Computed values

With r2SCAN+U+rVV10, we obtain for Cu₃MoCl₆ [P31m] a site magnetic moment (max.) of 2.13 Bohr magnetons, a magnetization of 0.00 T and an energy of the lowest non-ferromagnetic order relative to the ferromagnetic state of -5 meV per magnetic atom.
With PBEsol, we obtain for Ti7CrFe8 [Pm-3m] a site magnetic moment (max.) of 1.40 Bohr magnetons, a magnetization of 0.00 T, an absolute spin polarisation at the Fermi level of 0.0 % and an energy of the lowest non-ferromagnetic order relative to the ferromagnetic state of -60 meV per magnetic atom.
With r2SCAN+D4, we obtain for tungsten sulfoselenide [R3m] an atomic volume of 19.4 Å³/atom.
Calculations on UMn₂B₂ [I4/mmm] with PBE yield a magnetization M of 0.01 Bohr magnetons per atom.
With r2SCAN, we obtain for ScTi₃TaC₅ [R3m] a magnetization M of 0.00 Bohr magnetons per atom.
With PBE, we obtain for Mg₃Nb₆O₁₁ [P-3m1] a crystallographic density D_x of 5.55 g/cc, an E_hull (compound itself excluded from the hull) of -9 meV/atom and a cohesive energy per atom of 6.47 eV/atom.
Calculations on CrTiOCl₇ [Imm2] with PBE yield a magnetization M of 0.10 Bohr magnetons per atom.
With r2SCAN, we obtain for NaMgCl₃ [R-3] a theoretical energy band gap of 6.21 eV.
Calculations on RbInO₂ [R-3m] with HSE06 yield an atomic volume of 15.5 Å³/atom.
With r2SCAN, we obtain for Na₄Si₅N₈ [Pba2] a formation energy per atom of -1.03 eV/atom.
With r2SCAN, we obtain for Sr₂FeSbO₆ [I4/m] a crystallographic density D_x of 5.99 g/cc and a cohesive energy per atom of 5.17 eV/atom.
With r2SCAN, we obtain for MgZrPd₂ [Fm-3m] a shear modulus of 39 GPa and a modulus of elasticity of 108 GPa.
Calculations on NaMnHO [I2₁2₁2₁] with r2SCAN yield a formation energy per atom of -1.06 eV/atom.
With HSEsol, we obtain for Al₄AsP₃ [Pm] an atomic volume of 20.8 Å³/atom.
With r2SCAN+rVV10, we obtain for Eu2HIF2 [P-3m1] an atomic volume of 19.5 Å³/atom.
Calculations on Co7Pt [P-6m2] with r2SCAN yield an atomic volume of 11.4 Å³/atom.
Calculations on bonacinaite (ScAsO₄·2H₂O) with DD-r2SCANH with spin-orbit coupling yield an energy by which the lowest direct gap exceeds the band gap with the DD-r2SCANH functional of 0.00 eV.
Calculations on Rb₂NaAgBr₆ [I4/m] with r2SCAN+rVV10 yield a formation energy per atom of -1.21 eV/atom.
Calculations on Zr6RhSb2 [P-62m] with r2SCAN yield a formation energy per atom of -0.74 eV/atom.
With r2SCAN, we obtain for W4CoSi [I422] a crystallographic density D_x of 16.03 g/cc, a cohesive energy per atom of 6.94 eV/atom and a density of states at the Fermi level of 0.81 per eV per atom.
Calculations on Cs₂AgBSe₄ [P-1] with r2SCAN+rVV10 yield a formation energy per atom of -0.72 eV/atom.
Calculations on NiS2 [C2/m] with PBE yield an atomic volume of 24.4 Å³/atom. Experiment gives NiS2 (Pa-3) a volume of 15.24 Å³/atom (135 K, diffraction).
Calculations on Li₂NiN [P6/mmm] with r2SCAN yield an absolute spin polarisation at the Fermi level of 4 %.
With r2SCAN, we obtain for GdReB₂ [Pnma] a site magnetic moment (max.) of 6.98 Bohr magnetons, a magnetization of 1.59 T, an absolute spin polarisation at the Fermi level of 26 % and an energy of the lowest non-ferromagnetic order relative to the ferromagnetic state of 8 meV per magnetic atom.